PBEsol gives the N$_{\mathrm{i}}^{×}$ defect in B2 NiAl (32-atom supercell, Al-rich conditions) a formation energy E$_f$ of 1.5 eV.

MEAM (force field) predicts that MnFeNi$_2$ in P4/mmm (remark: doubtful: it relaxed to a cell whose proportions differ from the given one's by over 8%) has a lowest zone-center optical phonon frequency (negative if imaginary) of 99.21 cm^-1.

PBEsol gives Sb substituting for Nb (next to 2 C and 4 N) in Nb2WCN2 in Amm2 (1 in 10) a density of states within about 0.4 eV of the Fermi energy of 0.150 states/eV per atom.

PBE predicts that the (100) surface of SnGeSi in C2/m (6.2 Å film, hydrogen-capped) has an IP of 4.7 eV.

MACE-MPA-0+D3(BJ) (machine-learned potential) predicts that AlSb (110) (19.5 Å thin film) has an E$_{surf}$ of 0.7 J/m².

PBE predicts that YTaO$_4$ in P2$_1$/c has an average distance between Ta and its 6 nearest neighbours of 2.015 Å.

SevenNet-l3i5+D3(BJ) (machine-learned potential) predicts that ScCdInO$_4$ in R3m has a Voigt–Reuss–Hill shear modulus of 35.41 GPa, an E$_{VRH}$ of 97.84 GPa, an elastic stiffness coefficient c$_{11}$ of 198.3 GPa, an elastic stiffness coefficient c$_{12}$ of 127.0 GPa, an elastic stiffness coefficient c$_{13}$ of 91.73 GPa and an elastic stiffness coefficient c$_{33}$ of 221.6 GPa.

PBEsol gives the (11-20) surface of LaYSb2 in R-3m (9.0 Å film) (remark: doubtful) a density of states within about 0.2 eV of the Fermi energy of 0.253 states/eV per atom.

RPBE predicts that rocksalt BaO (001) in Fm$\bar{3}$m (8.4 Å thin film) has an E$_{surf}$ of 0.3 J/m².

r2SCAN gives the (001) surface of LaNbO4 in I41/a (14.7 Å film) a calculated min. direct gap of 4.421 eV. Experimentally, bulk LaNbO4 (monoclinic fergusonite, C2/c) has a band gap of 4.35 eV (powder, UV-vis diffuse reflectance).

LDA gives YScAlInN$_4$ in Pmm2 an electron effective mass of 0.69 mₑ.

PBE gives the Rh$_{\mathrm{Fe}}$ defect in CoFe in R$\bar{3}$m (substituted fraction x = 1/16) a density of states within about 0.4 eV of the Fermi energy of 1.181 states/eV per atom, a DOS spin polarization near E$_F$ of -45.56 % and a highest spin moment of any atom of 2.530 μB.

PBEsol gives rutile-type ZrO$_2$ a formation energy of -3.5 eV/atom. As measured, ZrO2 (monoclinic, P21/c) has a formation enthalpy of -262.3 kcal/mol (298 K).

MACE-MPA-0+D3(BJ) (machine-learned potential) gives the I$_{\mathrm{Se}}$ defect (site 1 of 3) in Hf$_2$ZrSe$_6$ in P$\bar{3}$m1 (substituted fraction x = 1/24) an energy of substitution of 0.1 eV.

PBEsol gives Hf$_5$ZrN$_8$ in I$\bar{4}$ (remark: doubtful) a unit-cell edge length a of 7.521 Å and a lattice parameter c of 7.549 Å.

PBE0@PBE gives SnSiO$_4$ (010) in Cmmm (9.7 Å thin film) a calculated min. direct gap of 3.868 eV.

r2SCAN predicts that the Mn$_{\mathrm{W}}$ defect (site 1 of 2) in W$_3$MoSi$_8$ in P2/m (substituted fraction x = 1/6) (remark: doubtful: it includes the strain energy of another functional's geometry) has an energy of substitution of 0.8 eV.

PBEsol predicts that the Cl$_{\mathrm{O}}$ defect in TiSiN$_2$O in Cc (16.7% Cl doping) has a cell spin magnetic moment of 1 μB and a highest spin moment of any atom of 0.284 μB.

PW91 predicts that Cu3Au-type Ag$_3$Au has a formation energy of 0.0 eV/atom.

LDA predicts that TiNb$_2$Al$_8$ in C2/m (remark: doubtful: it includes the strain energy of another functional's geometry) has a formation energy of -0.3 eV/atom.

PW91 predicts that In$_2$SeS in P6$_3$mc (remark: doubtful: it includes the strain energy of another functional's geometry) has a formation energy of -0.5 eV/atom.

PBEsol gives the (100) surface of MnP-type FeP in Pnma (5.1 Å film) (remark: not the ground state) a net spin moment of 0.6 μ_B/atom.

LDA predicts that TiReFeCo (110) in P4mm (8.3 Å thin film) has an avg. NN distance r$_{NN}$ of 2.325 Å, a z$_{max}$ − z$_{min}$ of the slab's atomic positions of 6.651 Å and a shortest interatomic distance of 2.296 Å.

PBE predicts that Hf$_2$N$_2$ClBr in R3m has a calculated min. direct gap of 2.519 eV.

PBEsol gives YScV$_2$Si$_4$S$_4$ in I4mm a calculated band gap of 0.0 eV.

PBE+D3 gives AlN (10$\bar{1}$0) (10.8 Å thin film) (remark: doubtful: it includes the strain energy of another functional's geometry) an E$_{surf}$ of 2.5 J/m².

r2SCAN predicts that SrCu$_2$O$_3$ (100) in Pmmn (4.0 Å thin film) has an IP of 4.5 eV.

r2SCAN+SOC gives IrPtPd$_2$Si$_4$ in Pm a density of states within about 0.4 eV of the Fermi energy of 0.223 states/eV per atom.

r2SCAN gives the O$_{\mathrm{F}}$ defect in double perovskite Cs$_2$AgInF$_6$ in Fm$\bar{3}$m (16.7% O doping) a cell spin magnetic moment of 1 μB and a highest spin moment of any atom of 0.434 μB.

HSE06 predicts that a neutral O vacancy (next to 2 Zr) in Ba2ZrTiO6 in P4mm (30-atom cell) has a calculated maximum gap around the Fermi energy of 3.353 eV, a calculated E$_{gap}$ (HOMO-LUMO) of 0.295 eV, a cell spin magnetic moment of 0.001 μB and a highest spin moment of any atom of 0.002 μB. Experiment gives undoped Ba2ZrTiO6 (alloy, Pm-3m) a band gap of 3.3 eV (diffuse reflectance).

PBEsol predicts that PtPd$_2$NiSi$_2$Ge$_2$ in Pm has an average distance between Ge and its 6 nearest neighbours of 2.500 Å and an average distance between Si and its 6 nearest neighbours of 2.498 Å.

PET-OMAD-S (machine-learned potential) gives hexagonal Pd$_2$Ge a volume of 15 Å3/atom.